First-principles data

WC-type tantalum nitride; DFT (r2SCAN); width of the hyperbolic range of photon energy: 0.00 eV; lightness L*: 70; plasmonic quality −ε1/ε2 at 633 nm: 0.00; reflectance at 633 nm: 41 %
Lu2RhIr (Fm-3m); DFT-LDA; net moment: 0.00 μB/atom
MnS (P63/mmc); DFT (r2SCAN); hole mass in the heaviest direction: 0.62 mₑ; holes' distance to the next band at their edge: 0.00 eV; electrons' least distance to the next band, among the states near their edge: 1.54 eV; holes' least distance to the next band, among the states near their edge: 0.00 eV
CsNa2Bi (Pmmn); r2SCAN+rVV10; energy of formation: -0.51 eV/atom
gamma-CuTi-type AgZr; DFT (r2SCAN); volume: 20.0 Å³/atom; vs expt.: volume = 19.85 Å³/atom (diffraction)
CuGaSr (No. 187); DFT (r2SCAN); volume: 23.7 Å³/atom
Na2O6TeZr (No. 148); DFT (r2SCAN); static permittivity: 26.2
AlBi2InSe6 (No. 160); optB86b-vdW; energy of formation: -0.49 eV/atom
alpha-lanthanum sesquisulfide; r2SCAN+rVV10; volume: 24.9 Å³/atom; vs expt.: volume = 25.78 Å³/atom (diffraction)
Ca3NNa (No. 160); DFT (r2SCAN); volume: 29.8 Å³/atom
Sc4Zr4Pt7Cu (P4/mmm), no spin; DFT (r2SCAN); energy of formation: -1.05 eV/atom
As2MgO4Th3 (No. 119), temperature: 300; Boltzmann equation in PET-MAD, on a structure that the potential relaxed and DFT didn't; mean lattice thermal conductivity at 300 K by the Boltzmann equation in a learned potential: 6.37 W/(m K); lattice thermal conductivity in its best direction at 300 K by the Boltzmann equation in a learned potential: 8.20 W/(m K); lattice thermal conductivity in its worst direction at 300 K by the Boltzmann equation in a learned potential: 2.70 W/(m K); ratio of the best direction's lattice thermal conductivity to the worst's at 300 K by the Boltzmann equation in a learned potential: 3.04; mean lattice thermal conductivity with one isotope of each element at 300 K by the Boltzmann equation in a learned potential: 6.39 W/(m K); mean width of the phonons, as a share of their frequency, at 300 K by the Boltzmann equation in a learned potential: 1.4 %
BrNa3S (No. 221), gap: HSE06, wavelength: 589, thickness: 500; an independent-particle absorption spectrum (r2SCAN, shifted to HSE06's gap); calculated height of the onset of absorption above the band gap: 0.01 eV; spread of the onset of absorption between polarisations: 0.00 eV; absorption coefficient at 589 nm: 0.00 per μm; limiting solar efficiency of a film 500 nm thick: 0.8 %; Abbe number: 17.8
ScV4C5 (R-3m); DFT (PBEsol); spin polarisation of the current, negative for the minority spin: 0.0 %
LiGaAl (Cmcm), wavelength: 250, thickness: 10; PBE, from the optical spectrum; plasma energy of the free electrons: 7.23 eV
Na2Se4TiZn (No. 82); r2SCAN+rVV10; volume: 26.9 Å³/atom